Within r2SCAN, the (100) surface of K2HOBr (P21/m) (19.0 Å film) is found to have an E$_{vac}$ − E$_{CBM}$ of 0.66 eV.

Within PET-OMat-S (machine-learned potential), a neutral missing In atom (v$_{\mathrm{In}}$) (site 3 of 5) in Ba$_{2}$AgIn$_{7}$ (#115) (30-atom cell, from the pure elements) is found to have an E$_{form}$ of 0.73 eV.

Mn$_{5}$Ga$_{6}$ (#71) was studied in PBEsol+DMFT, where its largest lasting magnetic moment of any d shell in the paramagnetic regime equals 2.990 Bohr magnetons and its largest unscreened (instantaneous) d-shell local moment equals 3.274 Bohr magnetons.

Within HSE12, CrCoP (#62) is found to have a calculated energy band gap of 0.00 eV.

RbLiSnBrCl$_{5}$ (#1) was studied in SevenNet-l3i5+D3(BJ) (machine-learned potential), where its G$_{VRH}$ equals 5.71 GPa, its isotropic Young's modulus in the Voigt–Reuss–Hill (VRH) scheme equals 15.12 GPa, its maximum zone-centre phonon frequency ω$_{max}$ of the modelled cell equals 310.3 1/cm, its ΔE$_{mix}$ vs. P312 RbLiSnCl$_{6}$ and P312 RbLiSnBr$_{6}$ equals -1.521 meV per atom, its Poisson's ratio (Voigt–Reuss–Hill average) equals 0.325 and its longitudinal wave speed c$_{L}$ in a polycrystal equals 2.752 km/s.

CaRh$_{6}$As$_{4}$ (#187) was studied in HSE06, where its density of states N(E) averaged over approximately E$_{F}$ ± 0.4 eV equals 0.348 states/eV per atom.

Pt$_{2}$CuGa(1 0 0) (#139) (6.0 Å film) was studied in r2SCAN, where its average nearest-neighbor distance ⟨d$_{NN}$⟩ equals 2.593 Å, its distance between the top and bottom atomic planes of the slab equals 4.102 Å and its shortest nearest-neighbor distance equals 2.548 Å.

Within EAM (force field), CoCu$_{6}$Al(11$\bar{2}$0) (#166) (4.0 Å film) is found to have a surface formation energy of 1.54 J m⁻².

Within r2SCAN, BeCN$_{2}$(1 0 0) (#119) (11.8 Å film) is found to have an E$_{vac}$ − E$_{CBM}$ of 2.00 eV.

Within SevenNet-l3i5 (machine-learned potential), Bi substituting for Sn in SnGe5Se5Te (P3m1) (1 in 4) is found to have a substitutional energy of 0.41 eV.

Within HSE06, CaMg$_{3}$Mo$_{4}$O$_{16}$ (#5) is found to have a calculated energy band gap of 4.04 eV.

MgAgPdAl$_{2}$ (#2) was studied in MACE-MPA-0 (machine-learned potential), where its volume per atom equals 17.1 Å³/atom.

Mg substituting for In (Mg$_{\mathrm{In}}$) (site 3 of 3) in ordered In$_{0.5}$Al$_{0.5}$P (#6) (1 in 6) was studied in MACE-MPA-0 (machine-learned potential), where its substitutional energy equals -0.56 eV.

Within PBEsol+DMFT, Fe$_{2}$Si (diiron silicide) (#123) is found to have a largest lasting magnetic moment of any d shell in the paramagnetic regime of 2.237 Bohr magnetons and a largest unscreened (instantaneous) d-shell local moment of 2.558 Bohr magnetons.

Within r²SCAN+SOC, Y4ScSiTe5 (C2/m) is found to have a calculated energy band gap of 0.00 eV.

A neutral Mo-on-S antisite (next to 2 Mo and 1 W) in a sheet of ZrWMoS6 (27-atom cell) was studied in mBEEF (remark: doubtful), where its workfunction equals 5.99 eV.

Within MACE-MPA-0+D3(BJ) (machine-learned potential), neutral Se on the Te site (Se$_{\mathrm{Te}}$) (site 2 of 4) in Cd$_{6}$ZnSe$_{3}$Te$_{4}$ (#1) (28-atom cell, from the pure elements) is found to have an E$_{form}$ of -0.49 eV.

Within r2SCAN, La substituting for Zr (La$_{\mathrm{Zr}}$) (6-fold site) in hexagonal zirconium(II) oxide (#189) (1 in 18) is found to have a density of states N(E) averaged over approximately E$_{F}$ ± 0.4 eV of 0.156 states/eV per atom.

Within LDA, Ge substituting for In (Ge$_{\mathrm{In}}$) (site 3 of 3) in ordered In$_{0.75}$Ga$_{0.25}$Se (#8) (1 in 12) (remark: doubtful: it includes the strain energy of another functional's geometry) is found to have a substitutional energy of 1.26 eV.

Within r2SCAN, Zn substituting for Pb in rock-salt PbTe (Fm-3m) (1 in 16) is found to have an a-axis length of 6.548 Å and a volume change per atom of 0.554 %.

LaPt$_{4}$Zn (#65) was studied in r2SCAN, where its density of states N(E) averaged over approximately E$_{F}$ ± 0.4 eV equals 0.395 states/eV per atom.

Pu$_{2}$Zn$_{3}$Ga (#166) was studied in LDA, where its magnetic moment per atom equals 1.78 Bohr magnetons per atom.

MgZn$_{2}$Se$_{3}$ (#119) was studied in PBEsol+D3, where its hole effective mass m$_{h}$* harmonically averaged over directions equals 0.307 m₀.

Neutral In on the Ru site (In$_{\mathrm{Ru}}$) in RuIn$_{2}$ (#123) (24-atom cell, In-rich) was studied in TPSS (remark: doubtful: it includes the strain energy of another functional's geometry), where its E$_{form}$ equals 2.00 eV.

Within GAM, MnPt$_{3}$Sb$_{8}$(0001) (#148) (11.1 Å film) (remark: not the ground state; doubtful: it includes the strain energy of another functional's geometry) is found to have a surface formation energy of 0.39 J m⁻².

Within optPBE-vdW, V$_{4}$Ru$_{3}$Co (#123) is found to have a density of states N(E) averaged over approximately E$_{F}$ ± 0.2 eV of 1.380 states/eV per atom, a spin polarisation of the electronic states near the Fermi level of -8.26 % and a highest spin magnetic moment among all atomic sites of 1.205 Bohr magnetons.

ordered In$_{0.6}$Ga$_{0.4}$P$_{0.4}$Sb$_{0.6}$(11$\bar{2}$0) (#160) (4.3 Å film) was studied in r2SCAN, where its valence band maximum below the vacuum level equals 5.28 eV.

When Ag3In (Pm-3m) is measured, the volume is 17.79 Å³/atom (diffraction). Ag$_{3}$In (#59) was studied in r2SCAN, where its volume per atom equals 18.3 Å³/atom.

Pt3TeSe5 (R3) was studied in mBEEF, where its density of states N(E) averaged over approximately E$_{F}$ ± 0.2 eV equals 0.182 states/eV per atom.

Within PBEsol, Y$_{4}$Sc$_{3}$(1 0 1) (#139) (6.8 Å film) is found to have a workfunction of 3.13 eV.

A neutral Pd-on-Pt antisite in RhPtPdSn (Pmmm) (32-atom cell, from the pure elements) was studied in PBEsol, where its E$_{form}$ equals -0.02 eV.

Within HSE06, ordered YZn$_{2}$Ga$_{0.5}$Al$_{1.5}$ (#115) is found to have a density of states N(E) averaged over approximately E$_{F}$ ± 0.4 eV of 0.233 states/eV per atom.